Benchmark for MgNi3B2 (P6422)

Lattice constant a. Calculations give 4.877 Å with PBE. Experiment gives 4.88 Å (X-ray diffraction) and 4.88 Å (powder X-ray diffraction).

Lattice constant c. Calculations give 8.739 Å with PBE. Experiment gives 8.788 Å (powder X-ray diffraction) and 8.787 Å (X-ray diffraction).